Calculations on AuAgBa (P$\bar{6}$m2) with DFT-r2SCAN yield a plasma frequency of 3.91 eV, an rms Fermi velocity ⟨v_F²⟩^(1/2) of 7.57 ×10⁵ m/s, a bulk resistivity × electron mean free path of 24.9 ×10⁻¹⁶ Ω m², a lowest free-carrier plasma energy of 3.06 eV, a maximum plasma frequency of 4.28 eV and a ρ × λ (best axis) of 21.3 ×10⁻¹⁶ Ω m². With DFT-HSE06, we obtain for cubic Hf$_3$N$_4$ (I$\bar{4}$3d) a calculated bandgap of 1.95 eV. In the lab, it shows a band gap of 1.8 eV (at an unstated temperature, by x-ray absorption and emission). Calculations on InAu$_4$Sc$_3$ (P4/mmm) with DFT-r2SCAN (remark: metallic, and in good metals electrons carry most of the heat) yield a K/G of 3.62, a longitudinal sound velocity of 3.69 km s⁻¹, a transverse speed of sound of 1.66 km s⁻¹, a mean sound velocity v$_m$ of 1.87 km s⁻¹, a Debye temperature of 208 K and an amorphous limit of the lattice thermal conductivity of 0.54 W/m-K. With DFT-HSE06, we obtain for VZr$_2$N$_2$ (C2/m) a calculated bandgap of 0.00 eV. Calculations on YVO3 (Imma) with r²SCAN + SOC yield a magnetic anisotropy constant K of 0.080 MJ/m³ and a magnetocrystalline energy of 0.029 meV per magnetic atom. With r²SCAN+U, we obtain for GaVMoO6 (P42nm) an effective hole mass parallel to the ab plane of 7.2 m₀ and a hole eff. mass (c direction) of 22 m₀. Calculations on Rb$_2$GeOSeS (C2/m) with r²SCAN+rVV10 yield an E$_{form}$ of -1.38 eV atom⁻¹. Calculations on Ga3Sn(BO3)4 (R32) with DFT-r2SCAN yield a bulk elastic modulus of 190 GPa. Calculations on NpGaCaCl$_6$ (P$\bar{3}$1c) with DFT-HSE06 yield a calculated E$_g$ (direct) of 3.85 eV. Calculations on Ga$_5$RuZr (P4/mmm) with DFT-r2SCAN yield a real part of the dielectric function at 633 nm of 0.70 and an imaginary dielectric function ε$_2$(633 nm) of 18. With r²SCAN+U, we obtain for PuKRb$_2$Br$_6$ (P2$_1$/c) a distance to the convex hull of 11 meV per atom and a density of 3.96 g cm⁻³. Calculations on ScPSe$_3$S (P$\bar{1}$) with DFT-HSE06 yield a calculated E$_g$ (direct) of 1.98 eV and a calculated energy gap including spin-orbit interaction of 1.88 eV. With DFT-r2SCAN, we obtain for CuCa$_2$F$_6$ (Cmce) a hole effective mass along the b axis of 26 m₀ and a hole eff. mass (c direction) of 26 m₀. Calculations on PtCs$_3$O$_4$ (I4/mmm) with DFT-r2SCAN yield an effective hole mass parallel to the ab plane of 9.2 m₀ and a hole eff. mass (c direction) of 5.9 m₀. With r²SCAN+rVV10, we obtain for NpRbSe$_2$ (R$\bar{3}$m) a mean energy of the filled selenium 4p states measured from the valence band edge of -2.90 eV. With DFT-HSE06, we obtain for PuScTl$_2$Se$_4$ (P2/m) a calculated bandgap of 1.49 eV. With r²SCAN+U, we obtain for Sr3Fe2IrO9 (P-3m1) a maximum local spin magnetic moment μ$_{spin}$ within a sphere of 3.82 Bohr magnetons. Calculations on Mg4PdCu2 (R-3m) with DFT-r2SCAN yield a shear modulus of elasticity of 30.9 GPa, a Young's modulus E of 80.3 GPa, a Poisson ratio of 0.30, a density of 4.56 g cm⁻³, a bulk modulus of elasticity of 65.8 GPa and a universal anisotropy index (5G_V/G$_R$ + K$_V$/K$_R$ − 6) of 0.09. Calculations on C$_{18}$H$_4$F$_4$N$_4$S$_4$ (P$\bar{1}$) with r²SCAN + SOC yield a bandgap (r2SCAN, SOC included) of 1.24 eV. With r²SCAN+U, we obtain for Fe$_4$HoBaO$_7$ (P1) an average QTAIM charge of Ba of 1.58 e, an average QTAIM charge of Ho of 2.21 e, an average QTAIM charge of Fe of 1.45 e and an average QTAIM charge of O of -1.37 e. With DFT-r2SCAN, we obtain for Ti$_2$Zr$_3$Pb$_5$O$_{15}$ (R3m) an energy offset between the first and second valence bands of 0.31 eV. Calculations on PuLiCsO$_3$ (P2$_1$/m) with DFT-r2SCAN yield a conduction-band effective mass of 14.00 m₀. With r²SCAN+rVV10, we obtain for MnSrBaS$_3$ (Cmcm) an electron effective mass along the a axis of 0.46 m₀, an effective mass of electrons along the crystallographic b axis of 0.69 m₀ and an electron mass parallel to the c-axis of 0.87 m₀. With DFT-r2SCAN, we obtain for NbZr$_3$Sc (P$\bar{1}$) a product of resistivity and electron mean free path along the least favourable axis of 24.4 ×10⁻¹⁶ Ω m². With DFT-r2SCAN, we obtain for Nb$_2$Sr$_4$O$_9$ (P1) a conduction-band effective mass of 1.70 m₀. Calculations on Bi$_2$LaSb (P4/mmm) with r²SCAN+rVV10 yield an unsigned quadrupole coupling constant (QCC) of Bi of 601 MHz, a max. NQR freq. (Bi) of 100 MHz, an electric field gradient V$_{zz}$ at Sb of 38.2 ×10²¹ V/m², a quadrupole asymmetry parameter for antimony of 0.00, an unsigned quadrupole coupling constant (QCC) of Sb of 502 MHz and a max. NQR freq. (Sb) of 151 MHz. Calculations on C11H11BrN2O2 (P21) with r²SCAN+rVV10 yield a distance between the nearest hydrogen and nitrogen atoms of 1.01 Å, a distance between the nearest carbon and hydrogen atoms of 1.08 Å, a distance between the nearest oxygen and nitrogen atoms of 1.23 Å, a distance between the nearest carbon and nitrogen atoms of 1.36 Å, a closest C–C contact distance of 1.37 Å and a distance between the nearest carbon and bromine atoms of 1.99 Å. With DFT-r2SCAN, we obtain for the 193Ir nuclear gamma resonance (NGR) spectrum of In$_3$HgIr (Pm$\bar{3}$m) an Ir Mössbauer shift δ (w.r.t. Ir metal) of 0.12 mm/s and an electric quadrupole splitting at the iridium nucleus of 0.00 mm/s. Calculations on D023 TiAl3 (I4/mmm) with DFT-r2SCAN yield an average QTAIM charge of Ti of 0.89 e and an average QTAIM charge of Al of -0.30 e. Calculations on ZnLuCsS$_3$ (Cmcm) with r²SCAN+rVV10 shifted to the HSE06 gap yield a direct absorption onset at α = 1 μm⁻¹ of 3.80 eV, a calculated E$_{onset}$ − E$_g$ of 0.13 eV, a direct absorption onset at α = 10 μm⁻¹ of 4.55 eV, an α$_{dir}$(589 nm) of 0.00 per μm and a η$_{max}$ of an ideal 0.5 μm thick solar cell (direct transitions only) of 0.3 %. Calculations on Sr2MgRh4Sn3 (P-4m2) with DFT-r2SCAN yield a shear modulus of elasticity of 31.6 GPa, a Young's modulus E of 85.3 GPa, a Poisson ratio of 0.35, a density of 7.37 g cm⁻³, a bulk modulus of elasticity of 94.2 GPa and a universal anisotropy index (5G_V/G$_R$ + K$_V$/K$_R$ − 6) of 0.25. Calculations on C$_8$H$_{12}$O$_4$ (P$\bar{1}$) with r²SCAN+rVV10 yield a conduction-band effective mass of 7.90 m₀.